Calculated properties

We ran DFT-HSE06 on tungsten sulfide selenide (WSeS) (space group P-3m1, No. 164) and found that its calculated band gap is 1.4 eV. Experiment gives WSeS (P3m1) an optical gap of 1.9 eV (film, 1 layer, 0 K, photoluminescence).

We ran r2SCAN+rVV10 on the orthorhombic TaNi3(021) surface (no spin) and found that its work function is 4.8 eV.

When the (101) surface of SrZnO2 (space group Pnma) is calculated with r2SCAN+rVV10, the surface energy is 1.1 J/m2.

When Ta3C (space group R-3m, No. 166) is calculated with DFT-r2SCAN, the shear modulus is 52 GPa and the Young's modulus is 146 GPa.

When the (11-23) surface of Ta5N6 (space group P63/mcm) is calculated with DFT-r2SCAN, the work function is 3.8 eV.

When Sn15GeO32 (space group Fmmm, No. 69) is calculated with r2SCANh, the calculated band gap with spin-orbit coupling is 2.79 eV, the density is 6.95 g/cm³ and the energy above competing phases is 10 meV/atom.

We ran the study of doping limits (r2SCAN, against HSE06's band edges) on Na2Nd2PtO6 (space group C2, No. 5) and found that its n-type doping limit below the conduction-band bottom is 1.90 eV and its p-type doping limit above the valence-band top is 1.05 eV.

We ran DFT-r2SCAN on Sn5V3O12F (space group P6_3/m, No. 176) and found that its density is 4.77 g/cm³, its energy above competing phases is 143 meV/atom and its cohesive energy is 5.09 eV/atom.

When fergusonite LaNbO4 (space group C2/c) is calculated with DFT-r2SCAN, the density is 5.86 g/cm³, the energy above competing phases is -83 meV/atom and the cohesive energy is 7.03 eV/atom. As measured, it has a density of 5.906 g/cm³ (monoclinic, powder, X-ray density, XRD unit cell).

When the (101) surface of anduoite (ruthenium diarsenide) is calculated with DFT-r2SCAN, the work function is 4.8 eV.

We ran DFT-r2SCAN on LiGe2N3 (space group Cmc2_1, No. 36) and found that its binding energy of a hydrogen-like donor is 58.1 meV, its orbital radius of a hydrogen-like donor is 13.6 Å and its static permittivity that screens a point charge is 9.1.

We ran DFT-r2SCAN on interstitial Ag in CaGd4O7 (space group P-1) and found that its binding energy of one added Ag atom is -4.62 eV, its volume that one added Ag atom takes up is 16.6 Å³ and its change of the cell's net moment with one Ag atom added is -1 μB.

We ran DFT-r2SCAN on Zr2O (space group P4_2/mnm, No. 136) (no spin) and found that its formation energy is -1.9 eV/atom.

We ran DFT-r2SCAN on the (211) surface of KB6 (space group Pm-3m) and found that its work function is 3.9 eV.

We ran DFT-r2SCAN on Ta5Mo11 (space group P4/mmm, No. 123) and found that its bulk modulus is 255 GPa.

When the (101) surface of CuAuInGaSe4 (space group I-4) is calculated with r2SCAN+rVV10, the surface energy is 0.4 J/m2.